Simulation summary

With r2SCAN+rVV10, harmonic, we obtain for CsAuTe [Pmma] (element: Te) a r2SCAN wavenumber of the lowest Γ-point optical phonon (negative when imaginary) of 40 cm-1, a maximum Γ-point phonon frequency ω_max (r²SCAN, no non-analytic term correction) of 199 cm-1, an ω_min at cell-doubling q-points (r2SCAN, negative if imaginary) of 21 cm-1, a r2SCAN imaginary soft-mode frequency (most negative value, 0 if none) of 0 cm-1, an ω_max (r2SCAN) of 205 cm-1 and an average phonon frequency ⟨ω⟩ calculated with r2SCAN of 75 cm-1.
With r2SCAN, harmonic, we obtain for Hf2CoCuSn2 [P-4m2] (element: Sn) a r2SCAN wavenumber of the lowest Γ-point optical phonon (negative when imaginary) of 86 cm-1, a maximum Γ-point phonon frequency ω_max (r²SCAN, no non-analytic term correction) of 253 cm-1, an ω_min at cell-doubling q-points (r2SCAN, negative if imaginary) of 63 cm-1, a r2SCAN imaginary soft-mode frequency (most negative value, 0 if none) of 0 cm-1, an ω_max (r2SCAN) of 277 cm-1 and an average phonon frequency ⟨ω⟩ calculated with r2SCAN of 160 cm-1.
With r2SCAN+rVV10, harmonic, we obtain for Tb5O4I3Cl4 [P3] a r2SCAN wavenumber of the lowest Γ-point optical phonon (negative when imaginary) of 5 cm-1, a maximum Γ-point phonon frequency ω_max (r²SCAN, no non-analytic term correction) of 550 cm-1, an ω_min at cell-doubling q-points (r2SCAN, negative if imaginary) of 3 cm-1, a r2SCAN imaginary soft-mode frequency (most negative value, 0 if none) of 0 cm-1, an ω_max (r2SCAN) of 567 cm-1 and an average phonon frequency ⟨ω⟩ calculated with r2SCAN of 211 cm-1.
With r2SCAN, harmonic, we obtain for ZrV2O7 [R-3] a r2SCAN wavenumber of the lowest Γ-point optical phonon (negative when imaginary) of 74 cm-1, a maximum Γ-point phonon frequency ω_max (r²SCAN, no non-analytic term correction) of 1018 cm-1, an ω_min at cell-doubling q-points (r2SCAN, negative if imaginary) of 7 cm-1, a r2SCAN imaginary soft-mode frequency (most negative value, 0 if none) of 0 cm-1, an ω_max (r2SCAN) of 1045 cm-1 and an average phonon frequency ⟨ω⟩ calculated with r2SCAN of 390 cm-1. As measured, ZrV2O7 (Pa-3) has a highest zone-centre phonon of 1023 cm⁻¹ (powder, 295 K, Raman).
With r2SCAN+rVV10, harmonic, we obtain for Co2Ge3Se3 [R-3] (element: Ge) a r2SCAN wavenumber of the lowest Γ-point optical phonon (negative when imaginary) of 83 cm-1, a maximum Γ-point phonon frequency ω_max (r²SCAN, no non-analytic term correction) of 324 cm-1, an ω_min at cell-doubling q-points (r2SCAN, negative if imaginary) of 61 cm-1, a r2SCAN imaginary soft-mode frequency (most negative value, 0 if none) of 0 cm-1, an ω_max (r2SCAN) of 331 cm-1 and an average phonon frequency ⟨ω⟩ calculated with r2SCAN of 202 cm-1.
Calculations on ZrCl4 (zirconium chloride) [Cmmm] with r2SCAN+D4, harmonic yield a r2SCAN wavenumber of the lowest Γ-point optical phonon (negative when imaginary) of 19 cm-1, a maximum Γ-point phonon frequency ω_max (r²SCAN, no non-analytic term correction) of 374 cm-1, an ω_min at cell-doubling q-points (r2SCAN, negative if imaginary) of -24 cm-1, a r2SCAN imaginary soft-mode frequency (most negative value, 0 if none) of -24 cm-1 and an ω_max (r2SCAN) of 432 cm-1.
Calculations on Sr2Be5P7 [P-4m2] (element: Sr) with r2SCAN, harmonic yield a r2SCAN wavenumber of the lowest Γ-point optical phonon (negative when imaginary) of 42 cm-1, a maximum Γ-point phonon frequency ω_max (r²SCAN, no non-analytic term correction) of 582 cm-1, an ω_min at cell-doubling q-points (r2SCAN, negative if imaginary) of -40 cm-1, a r2SCAN imaginary soft-mode frequency (most negative value, 0 if none) of -40 cm-1 and an ω_max (r2SCAN) of 585 cm-1.
Calculations on V2O5 (divanadium pentoxide) [C2] with r2SCAN, harmonic yield a r2SCAN wavenumber of the lowest Γ-point optical phonon (negative when imaginary) of 68 cm-1, a maximum Γ-point phonon frequency ω_max (r²SCAN, no non-analytic term correction) of 1080 cm-1, an ω_min at cell-doubling q-points (r2SCAN, negative if imaginary) of -37 cm-1, a r2SCAN imaginary soft-mode frequency (most negative value, 0 if none) of -37 cm-1 and an ω_max (r2SCAN) of 1092 cm-1. In experiments on V2O5 (layered V2O5 (PDF 41-1426), Pmmn), the highest zone-centre phonon is 996 cm⁻¹ (powder, operando Raman spectroscopy).